Simulation summary

| formula | space group | system | theory | remark | volume [Å³ per atom] | lab value |
|---|---|---|---|---|---|---|
| AuNb₃Ta | Cm, no. 8 | - | MACE-MPA-0 (machine-learned potential) | - | 18.0 | - |
| Pt₂FeCo | I-4m2, no. 119 | - | PET-OMat-S (machine-learned potential) | not the ground state | 13.8 | - |
| Cu₂SrO₂ | I4₁/amd, no. 141 | - | r²SCAN | - | 14.7 | - |
| Mn2Fe4Al3In3 | I4/mmm | - | MACE-MPA-0 (machine-learned potential) | - | 14.7 | - |
| Ag₂PdBa | R-3m, no. 166 | - | r²SCAN | - | 26.0 | - |
| pyrochlore lutetium dititanate | - | at 1.5 GPa | GGA-PBEsol | - | 11.2 | - |
| CdCu₂SiS₂Te₂ | C2, no. 5 | - | LDA | - | 22.3 | - |
| Al2NP | R3m | at 10 GPa | r²SCAN | - | 13.9 | - |
| Co₂YMg₂ | I4/mmm, no. 139 | - | r²SCAN | - | 19.2 | - |
| AuPtMg₂Ba | I4mm, no. 107 | - | MACE-MPA-0 (machine-learned potential) | - | 24.6 | - |
| AlB2-type scandium diboride | - | +3% uniaxial strain along [0001] | r²SCAN | - | 10.3 | unstrained ScB2 (P6/mmm): volume 10.08 Å³/atom (diffraction) |
| Fe₂YSiP | I4mm, no. 107 | - | MACE-MPA-0 (machine-learned potential) | - | 14.4 | - |
| In₃AlPd₂ | Pn-3m, no. 224 | - | r²SCAN | - | 20.8 | - |
| Ca2HgF6 | Immm | -2.4% biaxial strain in the (001) plane | LDA | - | 12.7 | - |
| Ti₂S₂SeTe | P3m1, no. 156 | - | rev-vdW-DF2 | - | 21.6 | - |
| V2Co | I4/mcm | - | LDA | - | 11.9 | - |
| Sr3AuN | Pm-3m | - | rev-vdW-DF2 | - | 27.7 | - |
| Cu₃Mg₃S₄Te₂ | P3m1, no. 156 | - | HSE | - | 22.7 | - |
| KSbO₂ | C2/c, no. 15 | - | r²SCAN | - | 18.8 | - |
| PdHf | P2₁/m, no. 11 | - | HSE | - | 18.6 | - |
| TeSe₂ | C2, no. 5 | -1% uniaxial strain along [010] | r2SCAN+D3(BJ) | - | 28.9 | - |
| BaSnF6 | Fm-3m | -0.8% biaxial strain in the (001) plane | GGA-PBEsol | - | 23.0 | - |
| RhCdIn | Imma | - | LDA | - | 20.0 | - |
| wurtzite AlN | P63mc | +0.5% uniaxial strain along [0001] | PET-OMat-S (machine-learned potential) | - | 10.7 | unstrained AlN (P63mc): volume 10.43 Å³/atom (diffraction) |
| Sn₅C | P3m1, no. 156 | - | MS-PBEl | - | 28.9 | - |
| TiNiCu | I4mm | - | MACE-MPA-0 (machine-learned potential) | - | 13.1 | - |
| BeHgS2 | Pmc21 | - | r²SCAN | - | 19.4 | - |
| NbLuS₄ | P2/c, no. 13 | - | PET-MAD-S 1.6 (machine-learned potential) | - | 21.1 | - |
| IrRuY | Imma, no. 74 | -3% biaxial strain in the (001) plane | PET-OMAD-S (machine-learned potential) | - | 16.9 | - |
| AlCsSeS | Ama2, no. 40 | +1% uniaxial strain along [001] | HSE | - | 37.2 | - |
| Y2Ge2O7 | C2/m | -1% biaxial strain in the (001) plane | HSE | - | 14.0 | unstrained Y2Ge2O7 (P41212): volume 13.02 Å³/atom (diffraction) |
| CaLa₂CSn | P4/mmm, no. 123 | - | HSE | - | 27.4 | - |